First-principles data

r2SCAN+rVV10 gives the (120) surface of NaNd(CO3)2 (Pmc21) a surface energy σ of 0.9 J/m². r2SCAN gives Ca3GdTe4 (R-3m) a shear modulus of elasticity of 28 GPa and a Young's modulus of elasticity of 69 GPa. r2SCAN gives Pr6IrO12 (R-3) a cell volume per atom of 16 Å³/atom. r2SCAN gives CaMg3(CO3)4 (R32) a static relative permittivity of 8. r2SCAN+rVV10 gives VS4I (P-1) a cell volume per atom of 25 Å³/atom. r2SCAN+U gives double perovskite Sr2CuTeO6 a maximum atomic magnetic moment μ_max of 0.73 Bohr magnetons, a magnetization of 0.00 T and an energy of the lowest non-ferromagnetic order relative to the ferromagnetic state of -3 meV per magnetic atom. As measured, it has an ordered moment of 0.69 μB (tetragonal double perovskite, powder, for Cu, 1.5 K, neutron diffraction). r2SCAN predicts that EuLu2O4 (Pnma) has a bulk elastic modulus of 135 GPa. Boltzmann equation in r2SCAN+rVV10 predicts that chalcopyrite LiAlTe2 has a proportion of κL due to wave-like phonon tunnelling at 300 K (Boltzmann equation, r2SCAN) of 1.52 %, a max/min LTC anisotropy at 300 K (DFT-r2SCAN + BTE) of 1.35, a lattice contribution to the thermal conductivity along the least conducting axis at 300 K, calculated by solving the BTE with the r²SCAN functional of 5.61 W m⁻¹ K⁻¹, a mean fractional phonon linewidth at T = 300 K from r²SCAN Boltzmann transport calculations of 1.02 % and an average lattice thermal conductivity at 300 K from the Boltzmann transport equation with r2SCAN of 6.26 W m⁻¹ K⁻¹. r2SCAN predicts that CuMoO4-III has a maximum atomic magnetic moment μ_max of 0.65 Bohr magnetons, a magnetization of 0.00 T and an energy of the lowest non-ferromagnetic order relative to the ferromagnetic state of -22 meV per magnetic atom. the Boltzmann equation for a metal (on r2SCAN's electron-phonon coupling, with PBEsol's spin-orbit correction) predicts that alpha-Ta2C (P-3m1) has a r2SCAN electron mean free path at 300 K, including any spin-orbit correction of 14.0 nm, a phonon-limited electrical resistivity at 300 K (r2SCAN, including any spin-orbit correction) of 26.74 micro-ohm cm, a r2SCAN resistivity of a square wire of width 8 nm at 300 K, including any spin-orbit correction of 55.1 micro-ohm cm, a Drude relaxation time at 300 K (r2SCAN, with any spin-orbit correction) of 24.6 fs, a resistivity anisotropy ρ_max/ρ_min (r2SCAN, with any spin-orbit correction) of 1.38 and a lowest principal value of ρe-ph at 300 K from r2SCAN with any correction for spin-orbit interaction of 21.85 micro-ohm cm. r2SCAN predicts that the (130) surface of Er3Ag2Ga9 (Immm) has a surface energy σ of 0.9 J/m². r2SCAN+rVV10 gives La6FeTl2 (C2/m) a magnetic moment of 0.0 μB/atom.